Calculated properties

Calculations on Sn2Ge3O8 in R-3m with HSEsol yield an average volume per atom of 16 Å³ per atom.

Calculations on Ru(CO)2(CN)2 in R-3m with DFT-r2SCAN yield an average volume per atom of 20 Å³ per atom.

With DFT-r2SCAN, we obtain for HfNb4C3NH in Cm an average volume per atom of 11 Å³ per atom.

Calculations on BaLa2O4 in Fd-3m with DFT-HSE06 yield an average volume per atom of 20 Å³ per atom.

Calculations on Ti6PdZn in Pm-3 with r2SCAN+rVV10 yield an average volume per atom of 16 Å³ per atom.

With DFT-r2SCAN, we obtain for ZrTa2C3 in C2/c an average volume per atom of 12 Å³ per atom.

With DFT-r2SCAN, we obtain for Tl4Cu3CdF12 in Im-3 an average volume per atom of 15 Å³ per atom.

With DFT-HSE06, we obtain for Ac2O3 in P-3m1 an average volume per atom of 18 Å³ per atom. When it is measured, the volume is 18.16 Å³/atom (diffraction).

Calculations on Nb2CoOsSn2 in I-42d with DFT-r2SCAN yield an average volume per atom of 19 Å³ per atom.

Calculations on Cs3Ta8Te4Se6S6 in P-6m2 with DFT-r2SCAN yield an average volume per atom of 29 Å³ per atom.

With DFT-r2SCAN, we obtain for MnSc2UHfN5 in Cm an average volume per atom of 12 Å³ per atom.

Calculations on In3AsTe3 in I-43m with r2SCAN+rVV10 yield an average volume per atom of 34 Å³ per atom.